Calculated properties

| Compound | Space group | System | experimental value | Theory | Remark | Result |
|---|---|---|---|---|---|---|
| ordered In₀.₇₅Al₀.₂₅As | No. 8 | - | - | optB86b-vdW | - | average volume per atom 27.4 Å³/atom |
| CrNbO₄ | No. 65 | AFM stacking of FM (010) layers | - | HSE06 | - | magnetization M 0.00 μ_B/atom |
| N₂WZr | No. 187 | - | - | PET-OMAD-S (machine-learned potential) | - | formation enthalpy -1.06 eV/atom |
| Ga5P2As2Sb | Cm | -1% biaxial strain in the (001) plane | - | PET-OMAD-S+D3(BJ) (machine-learned potential) | - | E_strain 1.635 meV per atom; mean in-plane stress (negative in compression) -1.232 GPa |
| SbTe₂ | - | atomically thin sheet | - | r2SCAN | - | WF 5.21 eV |
| LaNbO₇Ti₂ | No. 63 | - | - | PBE | - | D_calc 5.273 g/cm^3; nearest-neighbor distance averaged over all atoms 1.978 angstrom; lattice constant a 10.38 angstrom; length of lattice vector b 7.107 angstrom; lattice parameter c 7.501 angstrom; mean distance between the titanium site and the 7 closest atoms 2.286 angstrom |
| AlCu₇ | No. 166 | biaxial ε∥ = -2.4%, (112̄0) plane | - | GFN1-xTB (tight binding) | - | E_strain 2.413 meV per atom; mean in-plane stress (negative in compression) -1.135 GPa |
| C₂TaV | No. 123 | - | - | r2SCAN | - | electronic density of states near the Fermi level (within about 0.2 eV) 0.476 states/eV per atom; average Fermi velocity 5.490 10⁵ m/s |
| ordered In₀.₅Ga₀.₅N | No. 115 | +1% (001) biaxial strain, out-of-plane dimension fixed | - | PET-OMAD-S (machine-learned potential) | without LO-TO splitting | ω_max(Γ) 590 cm-1 |
| tetragonal O₃PbTi | - | - | highest zone-centre phonon = 626.8 cm⁻¹ (tetragonal perovskite, ceramic, 300 K, unpolarised Raman) | rev-vdW-DF2 | without LO-TO splitting | ω_max(Γ) 644 cm-1 |
| Cu₅Pt | No. 12 | [001] axis strained uniaxially by -0.5% | - | WC | - | average volume per atom 12.1 Å³/atom |
| Bi₅Pb | No. 189 | under 4.5 GPa | - | PBEsol | - | lattice constant a 5.969 angstrom; lattice parameter c 5.472 angstrom; D_calc 12.31 g/cm^3; nearest-neighbor distance averaged over all atoms 3.382 angstrom; shortest bond length from Pb to its first coordination sphere 3.386 angstrom; longest Pb–neighbour distance in the first coordination sphere 3.446 angstrom |
| InGa5Te6 | - | sheet, +2.4% biaxial strain in its plane | - | PBEsol | - | ionization energy 5.18 eV |
| GaIn₅N₆ | No. 157 | [11̄00] axis strained uniaxially by +1% | - | LDA | - | average volume per atom 14.4 Å³/atom |
| Hg₂Se₃Te₃Zn₄ | No. 156 | shear strain of +2.25% between the [112̄0] and [0001] directions | - | PBEsol | without LO-TO splitting | ω_max(Γ) 227 cm-1 |
| SiO2 | P6222 | -1.2% biaxial strain in the (10-10) plane | unstrained SiO2 (P42/mnm): optical gap = 8.75 eV (single crystal, 290 K, optical absorption threshold) | HSE06@PBE | - | calculated min. direct gap 7.789 eV |
| ordered Ga₀.₂₅Al₀.₇₅N | No. 26 | Pmc21 ordered phase, 42% dissimilar pairs | Ga0.25Al0.75N (alloy, P63mc): band gap = 5.2 eV (film, doped, 295 K, photoluminescence) | HSE06@PBE | - | calculated Eg 4.71 eV |
| BrNiS | No. 59 | - | - | PBE | - | electronic density of states near the Fermi level (within about 0.2 eV) 0.559 states/eV per atom |
| HfO₄Si | No. 149 | - | HfO4Si (amorphous): band gap = 6.0 eV | HSE06@PBE | - | calculated Eg 6.38 eV |
| Ge2ZrSnO6 | I4mm | - | - | PW91 | - | mh* (harmonic average over directions) 2.019 m_0 |
| AsNb₂O₁₀Ta | No. 6 | - | - | r2SCAN | - | shortest bond length from Ta to its first coordination sphere 1.852 angstrom; longest Ta–neighbour distance in the first coordination sphere 2.198 angstrom |
| ReSSe | No. 164 | biaxial ε∥ = +2%, (0001) plane | - | PBE+D3(BJ) | - | electronic density of states near the Fermi level (within about 0.2 eV) 0.652 states/eV per atom; E_strain 3.294 meV per atom; mean in-plane stress (negative in compression) 1.621 GPa |
| MoS₂ | - | atomically thin sheet, biaxially strained in plane by +2.4% | - | PBEsol | - | nearest-neighbor distance averaged over all atoms 2.408 angstrom; out-of-plane distance between the outermost atoms 3.067 angstrom; shortest bond length from S to its first coordination sphere 2.408 angstrom; longest S–neighbour distance in the first coordination sphere 2.408 angstrom |
| pyrite-type PtSb₂ | - | - | - | PBE | - | bulk modulus B 105 GPa |
| CGe₅ | No. 189 | biaxial ε∥ = -1%, (0001) plane | - | PBE | - | electronic density of states near the Fermi level (within about 0.4 eV) 0.066 states/eV per atom; E_strain 2.953 meV per atom; mean in-plane stress (negative in compression) -2.335 GPa |
| Ba₂OS | No. 166 | +2% (0001) biaxial strain, out-of-plane dimension fixed | - | PBEsol | - | ε(0) 73.3 |
| HfRh3 | Pm-3m | - | - | PBEsol | - | formation enthalpy -0.76 eV/atom |
| ordered Sn₀.₅Ge₁.₅SiN₄ | No. 6 | - | - | LDA | doubtful: it includes the strain energy of another functional's geometry | formation enthalpy -0.54 eV/atom |
| ordered RuGe₀.₂₅Si₀.₇₅ | No. 146 | - | - | PET-OMat-S (machine-learned potential) | - | average volume per atom 13.6 Å³/atom |
| ordered AlSe₀.₅S₀.₅ | No. 187 | - | - | PBE+D3(BJ) | - | electron effective mass 0.81 m_0 |
| CdBi2SnS6 | - | sheet | - | optB88-vdW | - | formation enthalpy -0.29 eV/atom |
| Ca₂O₆SnTi | No. 38 | - | - | PBE | - | D_calc 4.078 g/cm^3; nearest-neighbor distance averaged over all atoms 2.009 angstrom; lattice constant a 3.776 angstrom; length of lattice vector b 7.638 angstrom; lattice parameter c 9.677 angstrom; mean distance between the calcium site and the 8 closest atoms 2.606 angstrom |